Simulation summary

Crystal & Symmetry & Case & Method & Remark & Atomic volume [Å³/atom] & observed \\
\hline
FePd$_{5}$ & R32 & - & EAM (force field) & - & 14.3 & - \\
CoNiCl$_{6}$ & R$\bar{3}$m & - & rev-vdW-DF2 & - & 21.1 & - \\
C$_{18}$H$_{14}$O$_{2}$S$_{2}$ & P$\bar{1}$ & - & HSE06+D3(BJ) & - & 10.4 & volume = 10.94 Å³/atom (293 K, diffraction) \\
IrAg$_{7}$ & Fm$\bar{3}$m & - & r²SCAN & - & 16.8 & - \\
Mn$_{4}$CuC$_{2}$As & P$\bar{6}$m2 & - & HSE06 & doubtful & 12.4 & - \\
ZnAl2O4 spinel & Fd-3m & +1.2% biaxial strain in the (111) plane & HSE06 & - & 9.6 & unstrained ZnAl2O4 (Fd-3m): volume = 9.44 Å³/atom (diffraction) \\
Mg4RuAu3 & P4/mmm & - & GGA-PBEsol & - & 16.6 & - \\
C$_{7}$H$_{4}$NiO$_{2}$S$_{7}$ & C2/c & 2 GPa & r²SCAN+D3(BJ) & - & 13.4 & C7H4NiO2S7 (C2/c) at ambient pressure: volume = 15.38 Å³/atom (diffraction) \\
CuTi2Te4 & C2/m & - & PET-OMat-S (machine-learned potential) & - & 24.2 & - \\
B20 cobalt monosilicide & - & [111] axis strained uniaxially by -1% & MACE-MPA-0 (machine-learned potential) & - & 10.7 & - \\
Hf$_{4}$GaO$_{8}$ & F$\bar{4}$3m & - & HSE06 & - & 15.1 & - \\
C40 chromium disilicide & P6$_{2}$22 & - & PET-MAD-S 1.6 (machine-learned potential) & - & 11.7 & volume = 12.02 Å³/atom (diffraction) \\
VS2 & P63mc & - & BEEF-vdW & - & 18.7 & - \\
RuGaCl$_{6}$ & R$\bar{3}$ & - & r²SCAN & - & 20.8 & - \\
indium oxide (In$_{2}$O$_{3}$) & C2/m & 10 GPa & GGA-PBEsol & - & 11.7 & In2O3 (R-3c) at ambient pressure: volume = 12.61 Å³/atom (diffraction) \\
In$_{3}$Al$_{2}$P$_{2}$Sb$_{3}$ & R3m & - & PET-OMat-S (machine-learned potential) & - & 29.8 & - \\